DFT results

Formula	Space group	experiment	Method	Remark	V/N [Å3/atom]
Fe$_{2}$YbO$_{4}$	R-3m	volume = 12.33 Å³/atom (diffraction)	LDA	-	11.4
Rb2Cu2TiS4	P42/mcm	volume = 22.95 Å³/atom (153 K, diffraction)	rev-vdW-DF2	-	22.7
cubic FeNaCs$_{2}$Cl$_{6}$	-	volume = 27.64 Å³/atom (300 K, diffraction)	r²SCAN+D4	-	27.4
γ-CuI	-	volume = 29.08 Å³/atom (diffraction)	vdW-DF3-opt2	-	27.2
defect chalcopyrite Ga$_{2}$CdS$_{4}$	-	volume = 22.37 Å³/atom (diffraction)	vdW-DF2	-	24.9
BaHgS2	Pmc21	volume = 27.86 Å³/atom (296 K, diffraction)	vdW-DF3-opt2	-	27.6
RbFeMo2O8	P-3m1	-	HSE06	-	18.0
A15 V3Ga	Pm-3n	-	r²SCAN+rVV10	-	13.8
Cs$_{4}$GeP$_{4}$Se$_{12}$	Pca2$_{1}$	volume = 32.01 Å³/atom (293 K, diffraction)	BLYP	it relaxed far from the starting structure	41.8
KBO$_{2}$	R-3c	volume = 14.37 Å³/atom (diffraction)	optB88-vdW	-	14.0
ZrRb$_{2}$F$_{6}$	P-3m1	volume = 17.60 Å³/atom (diffraction)	BLYP	-	19.4
Heusler GaFeCo$_{2}$	-	volume = 11.80 Å³/atom (diffraction)	HSE06+D3	-	11.3
V$_{2}$ZnBa$_{2}$O$_{8}$	P2$_{1}$/c	volume = 15.12 Å³/atom (diffraction)	GGA-PBE	-	15.7
Fe$_{5}$Tb$_{3}$O$_{12}$	Ia-3d	volume = 12.02 Å³/atom (diffraction)	r²SCAN	-	11.8
CeRhAs	Pnma	volume = 19.92 Å³/atom (diffraction)	r²SCAN+D3	-	19.8
1:2 ordered perovskite Ta$_{2}$MgBa$_{3}$O$_{9}$	-	volume = 13.65 Å³/atom (diffraction)	r²SCANh	-	13.6
BiCu3O2(SeO3)2Cl	Pmmn	volume = 14.73 Å³/atom (diffraction)	revPBE	-	16.6
chalcopyrite CuGaTe2	I-42d	-	r²SCAN	-	27.3
Ta$_{2}$Ba$_{3}$Se$_{9}$	P2$_{1}$/c	volume = 28.37 Å³/atom (273 K, diffraction)	LDA	-	26.5
Ba4B11O20F	Cmc21	volume = 12.04 Å³/atom (296 K, diffraction)	vdW-DF-cx	-	12.0
CsCl-type CsI	-	volume = 47.62 Å³/atom (diffraction)	revPBE	-	56.2
B2 ScCu	Pm-3m	volume = 17.26 Å³/atom (diffraction)	revPBE	-	17.7
InAlP2	I-42d	-	vdW-DF2	-	24.6
Zn$_{2}$CaN$_{2}$	P-3m1	-	revPBE	-	12.9